{"formula": "beta-B2O3", "sg": "Cmc21", "case": "compare: structure", "xc": "DFT (LDA)", "V_LDA [Å³ per atom]": 7.29, "LDA formation energy [eV per atom]": -2.732, "experiment": "B2O3 (P3121): volume 9.05 Å³/atom (diffraction); B2O3 (amorphous): formation enthalpy -1254.5 kJ/mol, or -2.6005 eV/atom (298 K)"}
{"formula": "ordered In0.5Al0.5S", "sg": "P3m1, trigonal", "xc": "optB86b-vdW", "E_form [eV per atom]": -0.78}
{"formula": "IrO6YZr", "sg": "P21/c, monoclinic", "xc": "DFT (r2SCAN)", "E_form [eV per atom]": -2.60}
{"formula": "Na2Mg6(CO3)7", "sg": "P-3c1", "xc": "DFT (r2SCAN)", "shear elastic modulus [GPa]": 61, "elastic modulus (E) [GPa]": 154}
{"formula": "FeGaNiO5Zn", "sg": "P-1, triclinic", "xc": "r2SCAN+U", "bulk modulus B [GPa]": 176}
{"formula": "GaMoO2", "sg": "P21/m, monoclinic", "xc": "DFT (r2SCAN)", "E_form [eV per atom]": -1.63}
{"formula": "Mg2Sc2Se5", "sg": "P2/m", "xc": "r2SCAN+rVV10", "ρ [g/cm3]": 4.42, "energy above the lowest-energy combination of other phases [meV per atom]": 6, "cohesive energy per atom [eV per atom]": 4.59}
{"formula": "Mg4N8Ti3V", "sg": "R-3m, rhombohedral", "xc": "DFT (r2SCAN)", "shear elastic modulus [GPa]": 156, "elastic modulus (E) [GPa]": 376}
{"formula": "Co9H7", "sg": "P-31m, trigonal", "xc": "DFT (r2SCAN)", "average volume per atom [Å³ per atom]": 7.2}
{"formula": "H4NdPd3", "sg": "Cmm2, orthorhombic", "xc": "r2SCAN+rVV10", "E_form [eV per atom]": -0.45}
{"formula": "HfSbSe4", "sg": "C2/m, monoclinic", "case": "ISPIN = 1", "xc": "r2SCAN+rVV10", "E_form [eV per atom]": -0.86}
{"formula": "ordered Hg0.5Cd0.5Se", "sg": "I-42d, tetragonal", "xc": "HSE06+D3", "magnetization M [μB per atom]": 0.00}
{"formula": "BCo2Ge", "sg": "P-6m2, hexagonal", "xc": "DFT (r2SCAN)", "average volume per atom [Å³ per atom]": 10.4}
{"formula": "Ir2O6Ru (2 1 0) surface", "sg": "P42/mnm, tetragonal", "xc": "DFT (r2SCAN)", "surface energy σ [J/m²]": 1.99}
{"formula": "Zn2Ta2O7", "sg": "P-1", "xc": "hybrid DFT (HSE06)", "theoretical minimum direct band gap [eV]": 5.15, "theoretical electronic band gap Eg with SOC included [eV]": 4.91}
{"formula": "Cs4RbAu5", "sg": "Cmcm", "xc": "hybrid DFT (HSE06)", "theoretical minimum direct band gap [eV]": 0.39, "theoretical electronic band gap Eg with SOC included [eV]": 0.34}
{"formula": "As2SnV", "sg": "C2/m, monoclinic", "xc": "r2SCAN+rVV10", "ρ [g/cm3]": 7.06, "energy above the lowest-energy combination of other phases [meV per atom]": 82, "cohesive energy per atom [eV per atom]": 3.93, "Fermi-level density of states [per eV per atom]": 0.26}
{"formula": "Al2Be2Li2MnO7", "sg": "P3m1, trigonal", "xc": "r2SCAN+U", "E_form [eV per atom]": -2.83}
{"formula": "Nb2O3V", "sg": "P4/mmm, tetragonal", "xc": "DFT (r2SCAN)", "shear elastic modulus [GPa]": 141, "elastic modulus (E) [GPa]": 354}
{"formula": "CaCO3 (calcium carbonate)", "sg": "P21/c, monoclinic", "xc": "DFT-PBEsol", "magnetization M [μB per atom]": 0.00}
{"formula": "CrGaGeS5", "sg": "P-1, triclinic", "xc": "r2SCAN+rVV10", "average volume per atom [Å³ per atom]": 20.0}
{"formula": "Mn5O12Si", "sg": "Cmmm, orthorhombic", "xc": "DFT (r2SCAN)", "theoretical electronic band gap [eV]": 1.13}
{"formula": "Mg2MoO5", "sg": "P-1, triclinic", "xc": "DFT (r2SCAN)", "ρ [g/cm3]": 3.80, "energy above the lowest-energy combination of other phases [meV per atom]": 60, "cohesive energy per atom [eV per atom]": 5.46}
{"formula": "Ag4Cu5O10", "sg": "P-1", "xc": "DFT (r2SCAN)", "shear elastic modulus [GPa]": 15, "elastic modulus (E) [GPa]": 43}
{"formula": "Mn3Se5Si", "sg": "C2/m, monoclinic", "xc": "r2SCAN+rVV10", "remark": "the magnetic order is undecided", "maximum local moment m_max [μ_B]": 4.27, "saturation magnetisation μ_0M_s [T]": 0.25, "abs((N_↑ − N_↓)/(N_↑ + N_↓)) at EF [%]": 94, "E(lowest non-FM order) − E(FM) [meV per magnetic atom]": -47}
{"formula": "AlCr8Cu2S16Sc", "sg": "P-4m2, tetragonal", "xc": "DFT (r2SCAN)", "magnetization M [μB per atom]": 0.00}
{"formula": "Mn3Te4", "sg": "C2/m, monoclinic", "xc": "DFT (r2SCAN)", "remark": "the magnetic order is undecided", "magnetization M [μB per atom]": 1.86}
{"formula": "O5ScTiY", "sg": "Pbam, orthorhombic", "xc": "DFT (r2SCAN)", "average volume per atom [Å³ per atom]": 12.0}
{"formula": "Ge2Hf2NbTi", "sg": "P-4m2, tetragonal", "xc": "DFT (r2SCAN)", "ρ [g/cm3]": 9.94, "energy above the lowest-energy combination of other phases [meV per atom]": -4, "cohesive energy per atom [eV per atom]": 5.99, "Fermi-level density of states [per eV per atom]": 0.50}
{"formula": "Fe2Mn", "sg": "Fd-3m, cubic", "xc": "DFT (r2SCAN)", "bulk modulus B [GPa]": 122}
{"formula": "As4Rh", "sg": "P21/m, monoclinic", "xc": "r2SCAN+rVV10", "ρ [g/cm3]": 6.88, "energy above the lowest-energy combination of other phases [meV per atom]": 67, "cohesive energy per atom [eV per atom]": 3.94, "Fermi-level density of states [per eV per atom]": 0.09}
{"formula": "CoCrF7", "sg": "C2/m, monoclinic", "xc": "HSE06+D3", "theoretical electronic band gap [eV]": 3.01}